| formula | space group | case | theory | calculated band gap [eV] | expt. |
|---|---|---|---|---|---|
| Sc4FeZn3 | No. 123 | (110)-oriented surface, 6.8 Å thick film | HSE06 hybrid DFT | 0.00 | - |
| ErRu2Sn | No. 139 | - | HSE06 hybrid DFT | 0.00 | - |
| Pd3NiZn2 | No. 65 | (010)-oriented surface, 6.3 Å thick film | HISS | 0.00 | - |
| RuPS | No. 14 | (001)-oriented surface, 5.4 Å thick film | HISS | 0.58 | - |
| SrPdIn | Pnma | (001) surface, 16.9 Å film | vdW-DF3-opt2 | 0.00 | - |
| Ag2HfCl6 | No. 162 | isolated sheet, 3-layer slab | HISS+SOC | 4.80 | - |
| Nb4SnSe8 | F-43m | (001) surface, 15.8 Å film | DFT-LDA | 0.00 | - |
| NbSiSe | No. 129 | isolated sheet, 2-layer slab | DFT-LDA | 0.00 | - |
| FePd4Co4 | No. 12 | - | HISS | 0.00 | - |
| La2AgSi | No. 11 | (010)-oriented surface, 8.8 Å thick film | HSE06 hybrid DFT | 0.00 | - |
| Pt3B2 | R-3c | (10-10) surface, 6.8 Å film | HSE06 hybrid DFT | 0.00 | - |
| CdCN2 | R-3m | - | WC | 2.24 | - |
| Ir8Rh2Co | No. 12 | (100)-oriented surface, 13.2 Å thick film | PBEsol+DMFT | 0.00 | - |
| Hf2ZrTiS8 | Pm | - | HSE06+D3 | 1.43 | - |
| Ti2Mo3 | No. 166 | (11-20)-oriented surface, 11.0 Å thick film | DFT-LDA | 0.00 | - |
| SrGaAlSe4 | No. 125 | (100)-oriented surface, 11.5 Å thick film | TASK | 3.16 | - |
| wolframite-type gallium orthotantalate | - | (001)-oriented surface, 7.4 Å thick film | HSE06 hybrid DFT | 4.61 | bulk GaTaO4 (P2/c): band gap 4.61 eV (powder, diffuse reflectance) |
| wurtzite cadmium(II) selenide | - | - | HSE06@PBE | 1.39 | band gap 1.74 eV (300 K) |
| CsScCdCl6 | P312 | (11-20) surface, 13.3 Å film | HSE06 hybrid DFT | 4.92 | - |
| Sc4PdIn3 | No. 123 | (110)-oriented surface, 4.6 Å thick film | r2SCAN meta-GGA | 0.00 | - |
| GaSbS2 | R-3m | - | HSE06 hybrid DFT | 0.00 | - |
| LuCuAs2 | P4/nmm | (100) surface, 7.6 Å film | r²SCAN+SOC | 0.00 | - |
| MoPd5Ag2 | I4/mmm | - | HSE06 hybrid DFT | 0.00 | - |
| ordered Cd0.25Zn0.75S | No. 160 | (11-20)-oriented surface, 9.6 Å thick film | r2SCAN meta-GGA | 2.63 | Cd0.25Zn0.75S (alloy, P63mc): band gap 3.2 eV (film, optical absorption) |